Simulation summary

| Formula | Space group | Case | Method | Remark | Result | observed |
|---|---|---|---|---|---|---|
| Ga4NP3 | Cm | Te on the P site (TeP) (site 6 of 6), site fraction 1/12 | r2SCAN | - | lattice parameter along the a axis 12.32 Å; lattice constant b 3.754 Å; lattice parameter c 12.82 Å; mean dopant–neighbour distance over the 4 closest atoms 2.631 Å; volumetric strain based on volume per atom 2.974 % | - |
| RhPd7 | Fm-3m | Mn substituting for Rh, 1 in 4 | PBEsol | - | lattice parameter along the a axis 7.730 Å; mean dopant–neighbour distance over the 12 closest atoms 2.723 Å; volumetric strain based on volume per atom 0.122 % | - |
| MnNi3Zn2 | P4/mmm | - | r2SCAN | - | lattice parameter along the a axis 2.893 Å; lattice parameter c 8.520 Å | - |
| TiAuZn2 | P4/mmm | - | PBEsol | - | lattice parameter along the a axis 3.902 Å; lattice parameter c 4.004 Å; ρ 10.23 g cm⁻³; mean distance to the closest neighbouring atom 2.759 Å; average distance from Au to its 12 nearest neighbors 2.784 Å | - |
| ordered Sn1.5Si2.5GeC3 | P1 | Pb on the Si site (PbSi) (site 5 of 5), site fraction 1/10 | r2SCAN | doubtful: the cells may differ in a second way, such as a distortion that only some of them made, so their differences needn't come from the stated change | lattice parameter along the a axis 3.372 Å; lattice constant b 6.448 Å; lattice parameter c 11.89 Å; mean dopant–neighbour distance over the 4 closest atoms 2.452 Å; volumetric strain based on volume per atom 5.133 % | - |
| beta′-molybdic oxide | - | - | PBEsol | - | lattice parameter along the a axis 7.253 Å; lattice constant b 7.649 Å; lattice parameter c 10.67 Å; angle between the a and c axes of the conventional cell 132.6 ° | a = 7.425 Å (neutron powder diffraction, on the paper's own axes) |
| Nb2PtSi2 | C2/m | Au on the Pt site (AuPt), site fraction 1/6 | r2SCAN | - | lattice parameter along the a axis 10.18 Å; lattice constant b 3.754 Å; lattice parameter c 9.328 Å; mean dopant–neighbour distance over the 4 closest atoms 2.455 Å; volumetric strain based on volume per atom 0.446 % | - |
| RuAl2 | I4/mmm | Ag on the Al site (AgAl), site fraction 1/18 | r2SCAN | - | lattice parameter along the a axis 3.109 Å; lattice parameter c 8.608 Å; mean dopant–neighbour distance over the 14 closest atoms 2.832 Å; volumetric strain based on volume per atom 1.166 % | - |
| Ag7Cu | Cmmm | - | r2SCAN | - | lattice parameter along the a axis 7.843 Å; lattice constant b 11.68 Å; lattice parameter c 2.899 Å | - |
| 1T-ZrTe2 | P-3m1 | V substituting for Zr, 1 in 9 | r²SCAN+D3(BJ) | - | lattice parameter along the a axis 3.955 Å; lattice parameter c 6.678 Å; mean dopant–neighbour distance over the 6 closest atoms 2.817 Å; volumetric strain based on volume per atom -1.790 % | - |
| Ta2CoAl3 | R-3m | - | r2SCAN | - | lattice parameter along the a axis 5.063 Å; lattice parameter c 11.78 Å | - |
| orthorhombic molybdenum monoboride | - | - | r2SCAN | - | lattice parameter along the a axis 3.146 Å; lattice constant b 8.495 Å; lattice parameter c 3.083 Å | a = 3.142, b = 8.496, c = 3.072 Å (on the paper's own axes) |
| high-pressure clinoenstatite (magnesium metasilicate) | - | C on the Si site (CSi), site fraction 1/8 | HSE06 | - | lattice parameter along the a axis 9.380 Å; lattice constant b 8.824 Å; lattice parameter c 4.969 Å; mean dopant–neighbour distance over the 4 closest atoms 1.413 Å; volumetric strain based on volume per atom -1.886 % | - |
| 211 MAX phase Ti2AlC | - | Ge on the C site (GeC), site fraction 1/8 | r2SCAN | - | lattice parameter along the a axis 3.109 Å; lattice parameter c 13.77 Å; mean dopant–neighbour distance over the 6 closest atoms 2.338 Å; volumetric strain based on volume per atom 3.914 % | - |
| Ir4Cu | I4/m | Au on the Cu site (AuCu), site fraction 1/8 | r2SCAN | - | lattice parameter along the a axis 6.027 Å; lattice parameter c 3.823 Å; mean dopant–neighbour distance over the 12 closest atoms 2.743 Å; volumetric strain based on volume per atom 0.960 % | - |
| Au3Sn | Cmcm | - | r2SCAN | - | lattice parameter along the a axis 3.679 Å; lattice constant b 10.75 Å; lattice parameter c 8.247 Å; ρ 14.45 g cm⁻³; mean distance to the closest neighbouring atom 2.759 Å; average distance from Au to its 8 nearest neighbors 2.898 Å | - |
| Cu2SiS3 | Cmc21 | - | HSE06 | - | lattice parameter along the a axis 6.424 Å; lattice constant b 11.01 Å; lattice parameter c 6.059 Å | a = 3.684, c = 6.004 Å (high-temperature form, 298 K, on the paper's own axes) |
| Mg2VO4 | Fd-3m | Li substituting for V, 25% Li | r2SCAN | - | lattice parameter along the a axis 8.376 Å; mean dopant–neighbour distance over the 4 closest atoms 1.979 Å; volumetric strain based on volume per atom 1.757 % | - |
| PbZrF6 (lead hexafluorozirconate) | - | (110) film, roughly 9 angstroms thick | PBEsol | - | lattice parameter along the a axis 5.368 Å; lattice constant b 6.707 Å; mean distance to the closest neighbouring atom 2.088 Å; vertical height h between the lowest and highest atoms 8.682 Å | - |
| TiMo3S5Se3 | P3m1 | - | r²SCAN+D3(BJ) | - | lattice parameter along the a axis 3.254 Å; lattice parameter c 25.00 Å | - |
| La4PtSeS2 | P2/m | N on the S site (NS) (site 1 of 2), site fraction 1/8 | r2SCAN | - | lattice parameter along the a axis 7.357 Å; lattice constant b 4.142 Å; lattice parameter c 7.428 Å; mean dopant–neighbour distance over the 6 closest atoms 2.726 Å; volumetric strain based on volume per atom -1.843 % | - |
| Hf5C3Sn2 | C2/m | Si on the C site (SiC) (site 2 of 2), site fraction 1/9 | r2SCAN | - | lattice parameter along the a axis 5.846 Å; lattice constant b 3.375 Å; lattice parameter c 17.21 Å; mean dopant–neighbour distance over the 6 closest atoms 2.495 Å; volumetric strain based on volume per atom 3.127 % | - |
| ordered AlAs0.5Sb0.5 | Cm | Te on the Sb site (TeSb) (site 2 of 3), site fraction 1/8 | r2SCAN | - | lattice parameter along the a axis 7.812 Å; lattice constant b 25.24 Å; lattice parameter c 3.891 Å; mean dopant–neighbour distance over the 6 closest atoms 2.849 Å; volumetric strain based on volume per atom 0.304 % | - |
| CrVO4-type indium orthophosphate | - | Ge on the In site (GeIn), site fraction 1/6 | r2SCAN | - | lattice parameter along the a axis 5.331 Å; lattice constant b 8.005 Å; lattice parameter c 6.776 Å; mean dopant–neighbour distance over the 6 closest atoms 2.112 Å; volumetric strain based on volume per atom -0.899 % | - |